DFT results

compound	symmetry	case	theory	remark	highest zone-center phonon frequency [cm-1]	measured
MgCdHgTe₃	P3m1, #156	-	PBEsol+D3(BJ)	without LO-TO splitting	264	-
α-yttrium	-	uniaxial [112̄0] strain of -0.75%	MEAM (force field)	without LO-TO splitting	139	-
MgI₂ (magnesium iodide)	-	freestanding sheet	PBE	without LO-TO splitting	298	-
InBNSb	P3m1, #156	-	SevenNet-0 (machine-learned potential)	doubtful: it relaxed to a cell whose proportions differ from the given one's by over 8%; without LO-TO splitting	1034	-
ZnO	F-43m	+2% biaxial strain in the (111) plane, other dimensions held	PBE	without LO-TO splitting	337	ZnO (P63mc): highest zone-centre phonon 552 cm⁻¹ (the silent B1 mode, at 10 K, by inelastic neutron scattering, on a single crystal)
cubic titanium carbide	-	-	PET-OMat-S (machine-learned potential)	without LO-TO splitting	466	-
Mg2SiO4	P-3m1	-1% uniaxial strain along [0001]	rigid-ion Morse (force field)	without LO-TO splitting	892	unstrained Mg2SiO4 (Fd-3m): highest zone-centre phonon 834 cm⁻¹ (Raman)
WMo₃	Cmmm, #65	-	EAM (force field)	without LO-TO splitting	280	-
NaCuS	P4/nmm, #129	(001) plane strained biaxially by +2%	PBEsol	without LO-TO splitting	266	-
ilmenite-type magnesium metasilicate	-	under uniaxial strain of +2% in the [0001] direction, other dimensions fixed	rigid-ion Morse (force field)	without LO-TO splitting	898	unstrained MgSiO3 (R-3): highest zone-centre phonon 802 cm⁻¹ (powder, 293 K, Raman spectroscopy)
MgCu₄O₅	R3̄m, #166	-	MACE-MPA-0 (machine-learned potential)	without LO-TO splitting	464	-
NaScZr₂O₆	Fm3̄m, #225	-	MACE-MPA-0 (machine-learned potential)	without LO-TO splitting	872	-
In₃GaSbP₃	R3m, #160	(0001) biaxial strain, ε∥ = -1.5%, ε⊥ = 0	PET-OMAD-S (machine-learned potential)	without LO-TO splitting	319	-
Mg₂ZnSTe₂	P3m1, #156	-	PET-OMat-S (machine-learned potential)	without LO-TO splitting	355	-
TiRuIrAl	P4mm, #99	(110) plane strained biaxially by +3.6%	MACE-MPA-0 (machine-learned potential)	without LO-TO splitting	320	-
Ga2Al3P5	I-4m2	at 1.5 GPa	PBE	without LO-TO splitting	467	-